First-principles data

Zn3HgCdS5 (R3m) by WC → volume per atom 21.8 Å3/atom
α-PbO2-type GeO2 (Pbcn) by PBEsol → calculated direct gap Eg,dir 1.248 eV [observed: GeO2 (rutile, P42/mnm): band gap 4.68 eV (10 K, optical absorption)]
LiBr (P63mc), on the lattice of LiCl by PBEsol (remark: without LO-TO splitting) → top zone-centre optical mode 419 1/cm [observed: LiBr (Fm-3m): highest zone-centre phonon 170 cm⁻¹ (film, far-infrared transmission)]
ScInO3 (R32), +1% uniaxial strain along [1-100] by PBEsol → mean transverse strain ε_trans -0.353 %
ZnMgO2 (R3m) by LDA → calculated direct gap Eg,dir 1.745 eV [observed: ZnMgO2 (alloy, P63mc): band gap 4.5 eV (film)]
TaNbLi2O6 (R-3) by PBE → electron band mass 0.63 m0
InGaPAs (P3m1) by PET-OMAD-S+D3(BJ) (machine-learned potential) → volume per atom 23.4 Å3/atom
Sn3Sb4 (Fd-3m), at 3 GPa by PBEsol → crystallographic density Dx 6.362 g/cc, nearest-neighbor distance averaged over all atoms 2.821 angstrom, shortest Sn nearest-neighbor distance 2.778 angstrom
SnSi3O8 (Immm), +3% biaxial strain in the (010) plane by PBEsol → length of lattice vector a 5.826 angstrom, unit cell dimension b 5.986 angstrom, unit-cell parameter c 6.439 angstrom, crystallographic density Dx 4.895 g/cc, nearest-neighbor distance averaged over all atoms 1.825 angstrom, shortest bond length from Si to its first coordination sphere 1.768 angstrom
Ti3HfSi2Ge2 (Pm), -1.2% uniaxial strain along [100] by PET-OMAD-S (machine-learned potential) → volume per atom 15.5 Å3/atom
VPbS3 (Pm-3m) by PBE → calculated band gap 0.00 eV
RuHfSr2O6 (I4/m), +2.4% uniaxial strain along [110] by SevenNet-l3i5 (machine-learned potential) → elastic strain energy 5.479 meV/atom, applied uniaxial stress (σ > 0 for tension) 5.473 GPa
α-tin monosulfide (Pnma), +1.5% biaxial strain in the (100) plane by rev-vdW-DF2 → length of lattice vector a 11.22 angstrom, unit cell dimension b 4.084 angstrom, unit-cell parameter c 4.382 angstrom, crystallographic density Dx 4.988 g/cc, nearest-neighbor distance averaged over all atoms 2.651 angstrom, shortest bond length from Sn to its first coordination sphere 2.651 angstrom [observed: SnS (Pnma): a = 11.188, b = 3.977, c = 4.318 Å (295 K, powder XRD, on the paper's own axes); unstrained SnS (herzenbergite, Pnma): density 5.22 g/cm³]
TaMoC2 (C2/m) by MACE-MPA-0 (machine-learned potential) → E_form -0.28 eV/atom
ZrHfGe2O8 (C2/m) by r²SCAN → average of the 7 shortest interatomic distances from the Ge site 2.088 angstrom
Pb2Fe (P42/mnm) by PBEsol → volume per atom 23.6 Å3/atom
GeSi5C6 (P31m), +1% biaxial strain in the (10-10) plane, other dimensions held by HSE06 → calculated direct gap Eg,dir 3.224 eV
Ta5SbAs3 (Cm), +2% biaxial strain in the (001) plane by CHGNet 0.3.0 (machine-learned potential) → volume per atom 19.9 Å3/atom
TaSi2 (I4/mmm) by PBEsol (remark: without LO-TO splitting) → top zone-centre optical mode 351 1/cm
NiPd (P-3m1), -1.5% uniaxial strain along [1-100] by MEAM (force field) → volume per atom 13.1 Å3/atom
Si2CGe (I-42d), +0.75% biaxial strain in the (100) plane by PBEsol → unit-cell parameter c 9.691 angstrom, crystallographic density Dx 3.882 g/cc, nearest-neighbor distance averaged over all atoms 2.053 angstrom, shortest bond length from Ge to its first coordination sphere 2.370 angstrom, longest center-to-vertex distance in the Ge coordination polyhedron 2.372 angstrom, strain along the (100) plane normal -0.568 %
Pb2ZrTiO6 (PZT 50/50) (Pmm2), +1.5% biaxial strain in the (010) plane, other dimensions held by PBEsol → nearest-neighbor distance averaged over all atoms 2.036 angstrom, shortest bond length from Pb to its first coordination sphere 2.467 angstrom, longest center-to-vertex distance in the Pb coordination polyhedron 2.932 angstrom
Sn2Cu3Ag3 (Pmm2), +1.5% biaxial strain in the (001) plane, other dimensions held by PBEsol → nearest-neighbor distance averaged over all atoms 2.746 angstrom, shortest bond length from Cu to its first coordination sphere 2.694 angstrom, longest center-to-vertex distance in the Cu coordination polyhedron 3.194 angstrom
BAlN2 (P-4m2), -1.5% biaxial strain in the (001) plane, other dimensions held by PBEsol → elastic strain energy 7.903 meV/atom, direction-averaged in-plane stress σip (positive for tension) -9.706 GPa
Sn4C3Ge (Amm2) by PET-OMAD-S (machine-learned potential) → B0 97 GPa
RuCo (P63/mmc) by rSCAN (remark: doubtful: it includes the strain energy of another functional's geometry) → E_form 0.22 eV/atom
Mo3C2Si (P63/mmc) by r²SCAN → E_form -0.03 eV/atom
ZrHf2GeO8 (C222) by r²SCAN → crystallographic density Dx 6.863 g/cc, nearest-neighbor distance averaged over all atoms 1.974 angstrom, length of lattice vector a 5.521 angstrom, unit cell dimension b 10.27 angstrom, unit-cell parameter c 5.538 angstrom, average of the 6 shortest interatomic distances from the Ge site 1.928 angstrom
Al5InSb6 (P3m1) by PBEsol (remark: doubtful) → static dielectric constant 13.9
InSbSeTe2 (R3m) by PET-MAD-S 1.6+D3(BJ) (machine-learned potential) → volume per atom 29.7 Å3/atom
GaInSb2 (F-43m) by WC → total energy with respect to the R3m-ordered phase 0.102 meV/atom
Pt2Ir2Mo3W (Pmm2) by PET-OMAD-S (machine-learned potential) → volume per atom 14.7 Å3/atom